Simulation summary

Calculations on Ru6Ti5As (Immm, orthorhombic) with r2SCAN yield a volume of 14.2 Å³/atom. Calculations on GaNi2S3 (Cc, monoclinic) with PBEsol yield a volume of 16.6 Å³/atom. With PBEsol, we obtain for Bi2GaZr3Hf3 (P-62m, hexagonal) a volume of 21.7 Å³/atom. With PET-MAD-S 1.6 (machine-learned potential), we obtain for InAuZr (F-43m, cubic) a volume of 22.5 Å³/atom. With PET-MAD-S 1.6 (machine-learned potential), we obtain for Zn3Se2Te (F222) a volume of 24.6 Å³/atom. Calculations on LiSi2As3 (Imm2) with PBEsol yield a volume of 21.3 Å³/atom. Calculations on Al4Ti (I4/m, tetragonal) with MACE-MPA-0 (machine-learned potential) yield a volume of 15.9 Å³/atom. Calculations on AuNi4La2Sb3 (P-4m2, tetragonal) with MACE-MPA-0 (machine-learned potential) yield a volume of 20.1 Å³/atom. With MACE-MPA-0 (machine-learned potential), we obtain for InAgSr6 (Fmmm, orthorhombic) a volume of 43.5 Å³/atom. Calculations on VTi2ZrN4 (R-3m, rhombohedral) with PBEsol yield a volume of 9.7 Å³/atom. With LDA, we obtain for SnPb2SrO (P4/mmm, tetragonal) a volume of 24.4 Å³/atom. Calculations on Sn2Al2Ba3 (Immm, orthorhombic) with PET-OMAD-S (machine-learned potential) yield a volume of 34.6 Å³/atom. In experiments on it, the volume is 35.41 Å³/atom (diffraction). Calculations on PbCaOPo (P4/nmm, tetragonal) with PBEsol yield a volume of 25.7 Å³/atom. With r2SCAN, we obtain for CrAgCuCs2Te4 (Cm, monoclinic) a volume of 31.8 Å³/atom. With PET-OMAD-S (machine-learned potential), we obtain for Ga3RhSc4 (P4/mmm, tetragonal) a volume of 17.7 Å³/atom. Calculations on RuTiSr2O6 (Fm-3m, cubic) with SevenNet-0 (machine-learned potential) yield a volume of 12.4 Å³/atom.